{"formula": "Cr1 F2 Mn1 O1", "sg": "Ibca, no. 73", "xc": "r²SCAN+U", "highest magnetic moment on any atom [μ_B]": 4.21, "volume magnetization μ0M [T]": 0.00, "min(E_non-FM) − EFM [meV per magnetic atom]": -32}
{"formula": "As1 Fe1 Nb1 Ni1", "sg": "R3m, no. 160", "xc": "r²SCAN+rVV10", "formation energy per atom [eV/atom]": 0.03}
{"formula": "F7 Ir1 Te1", "sg": "P2/c, no. 13", "xc": "r²SCAN+rVV10", "theoretical band gap [eV]": 1.55}
{"formula": "C1 F1 Ga1 O3", "sg": "Pna2_1, no. 33", "xc": "r²SCAN+rVV10", "volume per atom [A^3/atom]": 12.2}
{"formula": "Ni3CrTh8Si2O14", "sg": "Amm2", "xc": "r²SCAN", "formation energy per atom [eV/atom]": -3.24}
{"formula": "NaCl-type LaTe", "xc": "SCAN", "volume per atom [A^3/atom]": 34.0, "experiment": "volume 32.91 Å³/atom (diffraction)"}
{"formula": "Cu2Sb-type MnAlGe", "sg": "P4/nmm", "case": "(100) surface", "xc": "GGA-PBEsol", "work function Φ [eV]": 4.61}
{"formula": "L12-ordered Mn3Ir", "xc": "r²SCAN", "magnetic moment [Bohr magnetons per atom]": 0.93}
{"formula": "CoSe2", "sg": "Pnma", "xc": "r²SCAN", "remark": "the magnetic order is undecided", "highest magnetic moment on any atom [μ_B]": 0.43, "volume magnetization μ0M [T]": 0.04, "modulus of the electron spin polarization P(EF) [%]": 62, "min(E_non-FM) − EFM [meV per magnetic atom]": 2.1}
{"formula": "Pt1 S2 Sr1", "sg": "Cmcm, no. 63", "xc": "r²SCAN", "volume per atom [A^3/atom]": 23.9}
{"formula": "Fe1 Si2 Y1", "sg": "Cmcm, no. 63", "xc": "GGA-PBEsol", "magnetic moment [Bohr magnetons per atom]": 0.00}
{"formula": "Al2 Cr3 V1", "sg": "P-3m1, no. 164", "xc": "r²SCAN", "compression modulus [GPa]": 123}
{"formula": "V6 W1 Y1", "sg": "Pmmn, no. 59", "xc": "r²SCAN", "volume per atom [A^3/atom]": 16.2}
{"formula": "F2 Ru3 Se5", "sg": "P2_1, no. 4", "xc": "r²SCAN+rVV10", "theoretical smallest direct band-gap energy Eg,dir [eV]": 0.23}
{"formula": "Co1 Mo1", "sg": "Cmme, no. 67", "case": "(110)-oriented surface", "xc": "r²SCAN", "work function Φ [eV]": 4.39}
{"formula": "BaIr6B4", "sg": "P6/mmm", "xc": "r²SCAN", "crystallographic density Dx [g/cm³]": 13.72, "E_coh per atom [eV/atom]": 6.64, "DOS at the Fermi level [per eV per atom]": 0.391}
{"formula": "PdZnP2", "sg": "Pca21", "xc": "r²SCAN", "compression modulus [GPa]": 82}
{"formula": "Mn1 Si1 Y1", "sg": "P4/nmm, no. 129", "xc": "r²SCAN", "crystallographic density Dx [g/cm³]": 4.93, "energy relative to competing phases [meV atom⁻¹]": -15, "E_coh per atom [eV/atom]": 4.68, "DOS at the Fermi level [per eV per atom]": 0.38}
{"formula": "Co1 Si1 Sm1", "sg": "P4/nmm, no. 129", "xc": "r²SCAN", "compression modulus [GPa]": 80}
{"formula": "Ta3AgSi", "sg": "P4/nmm", "xc": "r²SCAN", "formation energy per atom [eV/atom]": -0.14}
{"formula": "Li3 O1", "sg": "P-3m1, no. 164", "xc": "r²SCAN", "crystallographic density Dx [g/cm³]": 1.51, "energy relative to competing phases [meV atom⁻¹]": 107, "E_coh per atom [eV/atom]": 3.27, "DOS at the Fermi level [per eV per atom]": 0.05}
{"formula": "Al2 Mo1 O5", "sg": "Pnnm, no. 58", "xc": "r²SCAN", "formation energy per atom [eV/atom]": -2.77}
{"formula": "Sr3Co2O5Br2", "sg": "C2", "xc": "HSE06+D3", "theoretical smallest direct band-gap energy Eg,dir [eV]": 3.07, "crystallographic density Dx [g/cm³]": 4.68, "energy relative to competing phases [meV atom⁻¹]": 44}
{"formula": "Cr4 Lu1 Si2", "sg": "Pnnm, no. 58", "xc": "r²SCAN", "crystallographic density Dx [g/cm³]": 6.95, "E_coh per atom [eV/atom]": 4.27, "DOS at the Fermi level [per eV per atom]": 0.774}